Computed values

Compound  Space group  Case  lab value  Functional  Remark  Result
TiIrPtAu  Pmmm  -  -  DFT (r2SCAN)  -  unit-cell edge length a 3.810 Å; b-axis length 3.944 Å; c-axis length 4.068 Å; mass density 17.17 g/cc; mean distance to the closest neighbouring atom 2.742 Å
Na₅Ge₂  R3̄m, #166  -  -  DFT (r2SCAN)  -  mass density 2.657 g/cc; mean distance to the closest neighbouring atom 2.899 Å; unit-cell edge length a 5.186 Å; c-axis length 20.94 Å; ⟨d⟩ from the Ge site to its 14 NNs 3.309 Å
Cu₂HgO₃  R3̄m, #166  -  -  SevenNet-0 (machine-learned potential)  -  Hill shear modulus 14.17 GPa; Hill Young's modulus E_H 41.17 GPa; second-order elastic constant C11 152.1 GPa; second-order elastic constant C12 126.2 GPa; second-order elastic constant C13 120.8 GPa; second-order elastic constant C33 312.7 GPa
NbPt₃  Pm3̄m, #221  (001)-plane biaxial strain: +0.5%  unstrained NbPt3 (P21/m): volume 15.35 Å³/atom (diffraction)  CHGNet 0.3.0 (machine-learned potential)  -  mean atomic volume 16.1 Å³/atom
AgAlSe2  P-4m2  -  -  PET-MAD-S 1.6 (machine-learned potential)  -  lattice thermal conductivity at 300 K, averaged over x, y and z 2.352 W/(m·K); phonon thermal conductivity perpendicular to the c-axis at 300 K 2.644 W/(m·K); lattice thermal conductivity parallel to c (300 K) 1.768 W/(m·K); direction-averaged lattice contribution to the thermal conductivity at 300 K with every element isotopically pure 2.367 W/(m·K)
NbW₃  Immm, #71  -  -  DFT (LDA)  without LO-TO splitting  maximum zone-center phonon frequency (no LO-TO splitting) 264 1/cm
BaMnSn  P4/nmm  -  -  DFT (r2SCAN)  -  heat of formation -0.55 eV atom⁻¹
Sb4O4SeS  Pm  -  -  rVV10  -  hole conductivity effective mass (directional harmonic mean) 3.081 mₑ; ω_max(Γ) of the simulation cell 551.7 1/cm
BaMgO₂  Pnma, #62  -  -  EV93  -  hole conductivity effective mass (directional harmonic mean) 1.488 mₑ
ZnInGe₃  Cm, #8  -  -  DFT-PBEsol  -  mass density 6.514 g/cc; mean distance to the closest neighbouring atom 2.671 Å; unit-cell edge length a 6.277 Å; b-axis length 6.279 Å; c-axis length 6.021 Å; interaxial angle β in the conventional cell 121.2 degrees
AgCu₅  Cmmm, #65  -  -  WC  -  electronic DOS in a window of about ±0.2 eV centered on the Fermi energy 0.303 states/eV per atom
ScIrSn  F4̄3m, #216  -  -  hybrid DFT (HSE06)  doubtful: it includes the strain energy of another functional's geometry  heat of formation -0.82 eV atom⁻¹